Calculated properties

crystal, symmetry, system, theory, remark, bulk modulus [GPa], measured
alpha-tin, -, -, DFT (LDA), -, 45, bulk modulus = 42.6 GPa (α (diamond cubic))
YScN2, C2/m, -, PET-MAD-S 1.6+D3(BJ) (machine-learned potential), -, 164, -
Ti2AgCu, P4mm, -, EAM (force field), doubtful: it relaxed to a cell whose proportions differ from the given one's by over 8%, 97, -
SnSi5, P3m1, -, DFT (PBEsol), -, 79, -
PtS2, P-3m1, -, PBE+D3(BJ), -, 61, -
Mg4HfSiO8, F-43m, -, MACE-MPA-0+D3(BJ) (machine-learned potential), -, 157, -
Hf3VO8, Cmmm, -, PET-OMat-S (machine-learned potential), -, 256, -
zinc-blende scandium nitride, -, -, DFT (PBEsol), -, 149, "ScN (Fm-3m): bulk modulus = 221 GPa (powder, synchrotron XRD in a diamond anvil cell to 53.9 GPa)"
Hf2PdPtGeSi, Pmm2, -, PET-OMat-S (machine-learned potential), -, 147, -
Al2AsSb, P-4m2, -, PET-MAD-S 1.6+D3(BJ) (machine-learned potential), -, 60, -
HfTaNb2N4, P2/m, -, PET-OMat-S (machine-learned potential), -, 287, -
Rb4PBr, P-6m2, -, PET-MAD-S 1.6 (machine-learned potential), -, 12, -
titanium nitride, -, -, GFN1-xTB (tight binding), -, 235, bulk modulus = 277 GPa
Li7TaAs4, C2/c, -, PET-OMat-S+D3(BJ) (machine-learned potential), -, 44, -
NiHfO3, R-3, -, SevenNet-l3i5 (machine-learned potential), -, 167, -
cobalt monogermanide, Pm-3m, -, rev-vdW-DF2, -, 155, -
tungsten, -, -, GFN1-xTB (tight binding), -, 283, bulk modulus = 323.2 GPa (300 K)
cubic cesium tin iodide, Pm-3m, -, DFT (PBEsol), -, 18, -
In2GaPAs2, Cm, -, MACE-MPA-0 (machine-learned potential), -, 60, -
Fe6PtNi5, P4/mmm, -, EAM (force field), -, 141, -
wurtzite aluminum phosphide, -, -, DFT (PBE), -, 82, AlP (F-43m): bulk modulus = 95 GPa
double perovskite Ba2ScSbO6, -, -, DFT (PBE), -, 136, -
TaVCN, P4/mmm, -, PET-MAD-S 1.6 (machine-learned potential), -, 289, -
SnAs, Fm-3m, on the lattice of SnP, DFT (r2SCAN), -, 115, -
In3Al2As4P, R3m, -, MACE-MPA-0 (machine-learned potential), -, 63, -
BaCd2P2, P-3m1, -, PET-OMAD-S (machine-learned potential), -, 54, -
NaAgLu2O4, I-4m2, -, MACE-MPA-0 (machine-learned potential), -, 116, -
ZnCdSc4O8, F-43m, -, MACE-MPA-0 (machine-learned potential), -, 144, -
BiAsSe2Te, R3m, -, PET-MAD-S 1.6+D3(BJ) (machine-learned potential), -, 37, -
In2AlAs3, P3m1, -, DFT (PBE), -, 50, -
Pt2HgS3, P-3m1, -, MACE-MPA-0 (machine-learned potential), -, 55, -
LiLaGeP2, Pmmm, -, SevenNet-0 (machine-learned potential), -, 58, -